In the lab, Bi2Te2S (R-3m) shows a volume of 32.48 Å³/atom (diffraction).
Task: estimate the rVV10 result for tetradymite (Bi2Te2S) in R-3m.
Answer: atomic volume 33 Å^3/atom

Q: What does HSE06 give for CaLaIrZn in Amm2?
A: The wavenumber of the lowest-lying optical phonon at the Brillouin zone centre (negative if imaginary) is 68.51 cm⁻¹.

Q: What does PBEsol+DMFT give for LiCaCoH6 in F-43m ((110) plane strained biaxially by -2%)?
A: The calculated band-gap energy is 2.1 eV.

As measured, VAu4 (I4/m) has an ordered moment of 1 μB (for V, pulsed-field magnetization).
Task: estimate the PBEsol+SOC result for VAu4 in C2/m.
Answer: electronic density of states near the Fermi level (within about 0.4 eV) 0.777 states/eV per atom, maximum local spin moment 2.005 μB and magnitude of the largest atomic orbital magnetic moment 0.070 μB

Q: What does PBEsol give for CaNbVO6 in Cm (remark: doubtful)?
A: The me* is 2.50 m_e.

Q: What does PBEsol give for KMg4Sb3 in P4/mmm (P = 2 GPa)?
A: The atomic volume is 28 Å^3/atom.

Q: What does DD-r²SCANH give for Al5AsSb4 in Imm2 (P = 2 GPa)?
A: The calculated smallest direct gap is 1.592 eV.

Q: What does CAM-B3LYP give for CsKLi2ZrSe4 in P2?
A: The calculated band-gap energy is 6.3 eV.

Q: What does MS-PBEl give for TiRh4Zn2Ga in P4/mmm?
A: The electronic density of states near the Fermi level (within about 0.2 eV) is 0.207 states/eV per atom.

Task: estimate the r²SCAN-L result for TiB in Cmcm.
Answer: electronic density of states near the Fermi level (within about 0.2 eV) 0.506 states/eV per atom and ⟨vF⟩ 3.880 10⁵ m/s

Task: estimate the HISS+SOC result for BaO2 in I41/amd (remark: doubtful: the run may have ended in a false, metastable or unconverged electronic or spin state).
Answer: calculated smallest direct gap 0.274 eV

Task: estimate the PBEsol result for BaAl2Ga2 in I4/mmm.
Answer: formation energy per atom -0.4 eV/atom

Q: What does N12 give for ZnIr2Ga in Fm-3m (using the ZnCo2Ga cell parameters)?
A: The electronic density of states near the Fermi level (within about 0.2 eV) is 0.185 states/eV per atom and the ⟨vF⟩ is 11.76 10⁵ m/s.

Task: estimate the PBEsol+SOC result for CaTiPt2Al in I-4m2.
Answer: calculated band-gap energy 0.0 eV

Q: What does HISS give for CaCuAs in P63/mmc?
A: The atomic volume is 20 Å^3/atom.

Q: What does HSE06+D3(BJ) give for 3R-TaS2 (-3% uniaxial deformation along [0001], cell otherwise fixed)?
A: The electronic density of states near the Fermi level (within about 0.2 eV) is 0.583 states/eV per atom, the ⟨vF⟩ is 3.552 10⁵ m/s, the strain energy per atom is 4.883 meV/atom and the applied uniaxial stress (σ > 0 for tension) is -2.990 GPa.

Task: estimate the PBEsol result for MgZn3S2Te2 in C2.
Answer: harmonic mean of the directional hole effective masses 0.349 m_e, Hill-averaged shear modulus GH 23.52 GPa, isotropic Young's modulus in the Voigt–Reuss–Hill (VRH) scheme 62.09 GPa, maximum zone-centre phonon frequency ω_max of the modelled cell 349.3 cm⁻¹, energy of mixing ΔE_mix (reference states: Mg2STe and Zn2STe, both in space group I-42d) 8.883 meV/atom and Poisson's ratio (Voigt–Reuss–Hill average) 0.320

Q: What does r²SCAN give for Ti3Fe in Immm?
A: The wavenumber of the lowest-lying optical phonon at the Brillouin zone centre (negative if imaginary) is 142.6 cm⁻¹.

Q: What does PBEsol+U give for Sr2NbSnO6 in I4/m?
A: The electronic density of states near the Fermi level (within about 0.2 eV) is 0.255 states/eV per atom.

Task: estimate the HSE06 result for Ti3Mo3N4 in P4mm.
Answer: electronic density of states near the Fermi level (within about 0.2 eV) 0.518 states/eV per atom

Task: estimate the PBEsol result for KAlS2 in P-4m2.
Answer: me* 0.31 m_e

Task: estimate the r²SCAN result for CsRbSe2 in Pmc2_1.
Answer: me* 1.18 m_e

Q: What does HSE06 give for NbMoSi2 in Imm2?
A: The calculated band-gap energy is 0.0 eV.

Q: What does r²SCAN give for Sr4Te2BrCl3 in Cm?
A: The calculated band-gap energy is 3.4 eV.

Q: What does HSE06 give for TiIr2 in Cmmm?
A: The formation energy per atom is -0.9 eV/atom.

Task: estimate the HSE12 result for Ta2MnRu in Fm-3m.
Answer: wavenumber of the lowest-lying optical phonon at the Brillouin zone centre (negative if imaginary) 140.2 cm⁻¹

Q: What does r²SCAN give for La2AuAg3 in Pmm2?
A: The atomic volume is 25 Å^3/atom.

Task: estimate the PET-OMAD-S (machine-learned potential) result for MoAu in Cmme.
Answer: formation energy per atom 0.1 eV/atom

Q: What does OFR2 give for TiRu2Ge in Fm-3m ([110], [001] shear strain component = +1.8%)?
A: The electronic density of states near the Fermi level (within about 0.2 eV) is 0.045 states/eV per atom, the strain energy per atom is 1.812 meV/atom and the shearing stress is 2.213 GPa.

Experiment gives unstrained Li3Sb (β, Fm-3m) a band gap of 1.25 eV.
Q: What does GW (G0W0 from PBE) give for Li3Sb in Fm-3m (+2% biaxial strain in the (001) plane)?
A: The calculated band-gap energy is 1.3 eV.

Task: estimate the Hartree-Fock result for Pb2AlNbO6 in I4/m.
Answer: Debye temperature from elastic constants 495.9 K

Task: estimate the PET-OMAD-S (machine-learned potential) result for CaScSb in I4/mmm.
Answer: formation energy per atom -0.9 eV/atom